DFT results

tetragonal HfO8Si2Zr in I-4m2, no. 119, (001) in-plane biaxial strain of +3% / LDA / energy relative to the unstrained cell 22.97 meV/atom / mean in-plane stress, positive in tension 10.84 GPa
LiNbS3 in R-3, -1.5% uniaxial strain along [1-100] / GGA-PBEsol (remark: doubtful) / mean electron mass 0.86 m_e
tetragonal LaO4ScZn in I4mm, no. 107 / LDA / volume 12 Å³/atom
SSeZr, free-standing 2D crystal, both in-plane lattice constants changed by +1% / SevenNet-0 (machine-learned potential) / lowest optical phonon at the zone centre (negative if imaginary) 115.9 cm⁻¹
A-type lanthanum(III) oxide, uniaxially strained by +0.75% along [1-100] / HSE06@PBE / calculated band gap 5.7 eV; vs experiment: unstrained La2O3 (P-3m1): band gap = 5.4 eV (single crystal, optical absorption edge)
monoclinic AlF5Ni in C2/m, no. 12, (001) in-plane biaxial strain of +1.6% / PBEsol+U / largest spin moment on one atom 1.815 μB / energy relative to the unstrained cell 5.136 meV/atom / mean in-plane stress, positive in tension 4.304 GPa
cubic BaF3K in Pm-3m, no. 221 / GGA-PBEsol / mean electron mass 0.47 m_e
rhombohedral Li2NbO6Ta in R3, no. 146, (0001) in-plane biaxial strain of -1.5% / HSE06@PBE / calculated band gap 6.0 eV